Calculated properties

According to SevenNet-0+D3(BJ) (machine-learned potential), ordered Ga0.5Al0.5N (P4/mmm) has a heat of formation of -0.83 eV per atom. According to PET-MAD-S 1.6 (machine-learned potential), neutral antisite Si on the Ge sublattice in Si4GeC3 (P-43m) (32-atom cell, from the pure elements) has a formation energy of -0.22 eV. According to DFT-LDA, a sheet of Ga2SeS (remark: doubtful) has an ionization potential of 5.94 eV. According to GGA-PBEsol, the (010) surface of PtNiSi2 (Pmc21) (17.4 Å film) has a N(E) within ~0.2 eV of E_F of 0.426 states/eV per atom. According to GGA-PBE, the (1 1 1) facet of L12 PdPt3 (6.9 Å film) (remark: doubtful) has a N(E) within ~0.2 eV of E_F of 2.182 states/eV per atom. According to PBE+D3, the (11-20) facet of ordered Ga0.5In0.5N (R-3m) (9.5 Å film) has a theoretical band-gap energy of 0.00 eV. Measurements on Ga0.5In0.5N (alloy, wurtzite, P63mc) find a band gap of 1.75 eV (film, 295 K, optical absorption). According to DFT-LDA, the (10-10) facet of WAs (P63mc) (10.5 Å film) (remark: doubtful: it includes the strain energy of another functional's geometry) has a γ_surf of -0.22 J/m2. According to PBE+U, LiAl5O8 (Pmna) has an electron effective mass of 0.40 m0. According to HSEsol, BiSb3SeTe5 (Cm) has a theoretical max. energy gap near E_F of 0.315 eV and a theoretical E_LUMO − E_HOMO of 0.315 eV. According to GGA-PBE, the (1 1 0) facet of CaC2-type LaC2 (11.2 Å film) has a γ_surf of 0.55 J/m2. At the r²SCAN level, the (11-20) facet of CuPt-ordered In0.5Ga0.5As (12.5 Å film) shows an ionization potential of 5.12 eV. According to EAM (force field), TaMo2 (Cmcm) has a lowest optical phonon frequency at Γ (imaginary shown as negative) of 94.97 1/cm.